Computed values

According to DD-r2SCANH, ZrTiGe2O8 [#71] (at 10 gigapascals) has a calculated minimum direct band gap of 4.000 eV. According to r2SCAN meta-GGA, MgZn4SSe4 [#119] has an electron band mass of 0.16 m₀. According to GAM, Al2NP [P3m1] (+1.6% biaxial strain in the (11-20) plane) has an average volume per atom of 15.5 Å³ per atom. At the r2SCAN meta-GGA level, ZrTiMo [#156] shows a calculated VBM–CBM gap of 0.00 eV. According to PET-MAD-S 1.6 (machine-learned potential), pyrite-type SnO2 (-0.5% [111] uniaxial strain) has an average volume per atom of 11.0 Å³ per atom. Experiment gives unstrained SnO2 (P42/mnm) a volume of 11.91 Å³/atom (diffraction). At the MACE-MPA-0 (machine-learned potential) level, Sc2InAlN4 [Pm] (+2% uniaxial strain along [010]) shows an average volume per atom of 13.7 Å³ per atom. According to r2SCAN meta-GGA, Pd5InP [#123] (keeping the Ni5InP lattice) has an electron-phonon resistivity at 300 K of 6.3 μΩ cm. According to DFT (PBEsol), K2SO4 [I4/mmm] has a ΔH_f of -1.10 eV atom⁻¹. In the lab, K2SO4 (Pnma) shows a formation enthalpy of -1434 kJ/mol (298 K). At the PET-OMAD-S (machine-learned potential) level, TaSe4 [#124] shows an average volume per atom of 22.0 Å³ per atom. According to r2SCAN meta-GGA, K4IBrCl2F4 [Amm2] (-3% biaxial strain in the (001) plane) has an energy relative to the unstrained structure of 4.260 meV/atom and a half-trace of the in-plane stress tensor (compression negative) of -0.913 GPa. At the rev-vdW-DF2 level, Pb3Zn2S5 [R-3m] (remark: doubtful: the gap is so narrow that the bands may be inverted) shows an electron band mass of 0.22 m₀. At the HSE06 hybrid DFT level, HfSiO4 [#141] shows a calculated VBM–CBM gap of 6.78 eV. As measured, HfSiO4 (amorphous) has a band gap of 6.0 eV. According to r2SCAN meta-GGA, Si [C2/m] (+4.5% biaxial strain in the (001) plane, other dimensions held) has a calculated VBM–CBM gap of 0.31 eV. Experiment gives unstrained Si (diamond, Fd-3m) a band gap of 1.11 eV (298 K). According to GW (G0W0 from r2SCAN), HgZn3S2Se2 [#38] has a calculated VBM–CBM gap of 1.59 eV. At the AM05 level, CsKRb2Mg4As4 [#107] shows an average volume per atom of 29.0 Å³ per atom. At the SevenNet-l3i5 (machine-learned potential) level, In4AlAs5 [#44] shows a polycrystalline shear modulus in the Voigt-Reuss-Hill approximation of 23.56 GPa, an isotropic Young's modulus in the Voigt–Reuss–Hill (VRH) scheme of 61.68 GPa, a Poisson's ratio (Hill) of 0.309, an empirical Vickers hardness estimate of 3.558 GPa, a polycrystalline longitudinal sound velocity of 4.112 km/s and a polycrystalline transverse sound velocity of 2.163 km/s.